DFT results

- trigonal Al$_4$GaInP$_6$ [#156], neutral Va$_{P}$ (site 4 of 6), 48-atom cell: HSE06 (remark: doubtful) total magnetic moment per cell 0.500 μB, highest spin magnetic moment among all atomic sites 0.037 μB
- monoclinic AgPdLaCa [#6]: optB88-vdW DOS within ~0.4 eV of E$_F$ 0.705 states/eV per atom
- NiAs-type MgTe [P63/mmc], Ge substituting for Te, 6.25% Ge: HSE06 theoretical largest eigenvalue gap in the neighborhood of the Fermi level 0.740 eV, theoretical electronic gap between occupied and empty levels 0.740 eV, total magnetic moment per cell 2 μB, highest spin magnetic moment among all atomic sites 0.522 μB; vs measured: undoped MgTe (F-43m): band gap 3.6 eV
- orthorhombic VNbTa$_2$O$_{10}$ [#38], neutral Nb$_{Ta}$ (site 1 of 2), 28-atom cell: RS-DDH theoretical largest eigenvalue gap in the neighborhood of the Fermi level 4.112 eV, theoretical electronic gap between occupied and empty levels 4.112 eV
- tetragonal Sn$_2$Pb$_3$SeTe$_4$ [#139], (110) surface plane, 6.3 Å film: HSE06 theoretical direct gap E$_g$,dir 1.006 eV
- rhombohedral AlLuB$_2$O$_6$ [#148], Cl$_{O}$, 1 in 24: r2SCAN+D3(BJ) total magnetic moment per cell 1 μB, highest spin magnetic moment among all atomic sites 0.182 μB
- Chevrel-phase Mo$_6$YS$_8$ [#148]: GFN1-xTB (tight binding) DOS within ~0.4 eV of E$_F$ 0.596 states/eV per atom
- monoclinic ordered CoSn$_{0.5}$Ge$_{0.5}$ [#14], (001) surface plane, 13.4 Å film: PET-OMat-S (machine-learned potential) γ$_{surf}$ 1.7 J m-2
- tetragonal Al$_2$Pd$_9$Nb [#123]: r2SCAN unit cell dimension a 3.903 Å, c-axis length 11.63 Å
- orthorhombic Ga$_2$PtIrLa [#67], Co$_{Pt}$, 1 in 6: PET-OMat-S (machine-learned potential) substitution energy E$_{sub}$ 1.6 eV
- monoclinic ZnCd$_3$S$_3$Se [#8], (010) surface plane, 10.2 Å film: HISS ionisation energy 6.9 eV
- monoclinic Ti$_5$NaSe$_8$ [#12], neutral Va$_{Ti}$ (site 3 of 3), 28-atom cell, from the pure elements: PET-OMAD-S (machine-learned potential) energy of formation 2.5 eV
- ScIn6GaN8 [C2/m], neutral Sc-on-In antisite (site 3 of 3), 32-atom cell: M05-2X theoretical largest eigenvalue gap in the neighborhood of the Fermi level 4.887 eV, theoretical electronic gap between occupied and empty levels 4.887 eV
- Mn2AlO6 [P-31m], (10-10) surface, 12.2 Å film: HSE06 magnetic moment 0.6 μB per atom
- monoclinic CuIr$_2$La$_2$ [#12], Hf$_{La}$, 1 in 12: LDA (remark: doubtful: it includes the strain energy of another functional's geometry) substitution energy E$_{sub}$ 0.3 eV
- monoclinic Al$_4$Y$_4$O$_{11}$ [#6], neutral Al$_{i}$, 38-atom cell: LMBJ total magnetic moment per cell 1 μB, highest spin magnetic moment among all atomic sites 0.210 μB
- In4TeS3 [Fmm2]: r2SCAN-L atomic volume 28 A^3/atom
- monoclinic MoV$_2$WSe$_8$ [#8]: v2-sregTM theoretical E$_{gap}$ 0.0 eV
- PdCuZnAl [P4mm], In substituting for Zn, 1 in 8: r2SCAN+SOC (remark: doubtful) substitution energy E$_{sub}$ 0.4 eV
- monoclinic Cd$_3$Mg$_3$SSe$_5$ [#8], Hg$_{Cd}$ (site 2 of 3), 1 in 9: HSE06 theoretical largest eigenvalue gap in the neighborhood of the Fermi level 2.338 eV, theoretical electronic gap between occupied and empty levels 2.338 eV
- tetragonal GaPd$_2$BaSb [#129]: r2SCAN atomic volume 23 A^3/atom
- cubic InIrZrMg [#216]: PBEsol stiffness matrix element C44 97.08 GPa, Voigt-Reuss-Hill Poisson ratio ν$_{VRH}$ 0.335
- rhombohedral SnNi$_5$ [#155], neutral Va$_{Ni}$ (next to 10 Ni and 2 Sn), 24-atom cell: r2SCAN DOS within ~0.4 eV of E$_F$ 1.128 states/eV per atom, DOS spin polarization near E$_F$ -51.05 %, highest spin magnetic moment among all atomic sites 0.631 μB
- Ni4Si [I4/m], (110) surface, 3.8 Å film: HSE06 (remark: doubtful: it includes the strain energy of another functional's geometry) γ$_{surf}$ 2.4 J m-2